At the r2SCAN meta-GGA level, U2SOTe2 in P-4m2 (1 + 1 superlattice) shows an enthalpy of formation of -1.74 eV/atom. According to SevenNet-l3i5 (machine-learned potential), cubic Ni8N in #225 has an enthalpy of formation of 0.04 eV/atom. According to HSE06 hybrid DFT, orthorhombic Sn3Ge3S2Se2Te2 in #31 (2 + 2 superlattice) has an enthalpy of formation of -0.19 eV/atom. At the HSE06 hybrid DFT level, Rb2ZrI3Br3 in R-3m (2 + 2 superlattice) shows an enthalpy of formation of -1.64 eV/atom. According to MS-B86bl, trigonal TaMoCu3Ni3 in #156 (2 + 2 superlattice) (remark: doubtful: it includes the strain energy of another functional's geometry) has an enthalpy of formation of 0.08 eV/atom. According to TPSS, monoclinic Cu2AlGaO4 in #10 (1 + 1 superlattice) (remark: doubtful: it includes the strain energy of another functional's geometry) has an enthalpy of formation of -1.73 eV/atom. At the LAK level, cubic KFeO3 in #221 (remark: doubtful: it includes the strain energy of another functional's geometry) shows an enthalpy of formation of -1.38 eV/atom. When FeCo2Si (Fm-3m) is measured, the formation enthalpy is -154 kJ/mol (powder, 298 K, high-temperature direct synthesis calorimetry). According to r2SCAN meta-GGA, L21 FeCo2Si has an enthalpy of formation of -0.43 eV/atom. According to DFT-LDA, Mo3W3Ge2 in R32 (1 + 1 superlattice) (remark: doubtful: it includes the strain energy of another functional's geometry) has an enthalpy of formation of -0.05 eV/atom. According to SevenNet-l3i5 (machine-learned potential), orthorhombic PdTeS in #19 (remark: doubtful: it relaxed to a cell whose proportions differ from the given one's by over 8%) has an enthalpy of formation of -0.27 eV/atom. At the PET-OMat-S (machine-learned potential) level, tetragonal Fe4Co2SiGe in #115 (1 + 1 superlattice) shows an enthalpy of formation of -0.27 eV/atom. Experiment gives CuInS2 (I-42d) a formation enthalpy of -222 kJ/mol, or -0.574 eV per atom (give or take 0.034, from 902 to 1,110 K, by Knudsen-cell mass spectrometry). At the PBEsol+D3(BJ) level, CuAu-ordered copper indium sulfide in #115 shows an enthalpy of formation of -0.55 eV/atom. According to MACE-MPA-0 (machine-learned potential), Ti2MoCo in P4/mmm has an enthalpy of formation of -0.26 eV/atom. According to DFT (PBEsol), monoclinic MoWSiGe3 in #8 (2 + 2 superlattice) has an enthalpy of formation of -0.22 eV/atom. According to optPBE-vdW, NbCrB3 in Amm2 (1 + 1 superlattice) (remark: doubtful: it includes the strain energy of another functional's geometry) has an enthalpy of formation of -0.51 eV/atom. According to HSE06 hybrid DFT, rhombohedral Mg2CoZn3 in #166 (remark: doubtful: it includes the strain energy of another functional's geometry) has an enthalpy of formation of 0.00 eV/atom.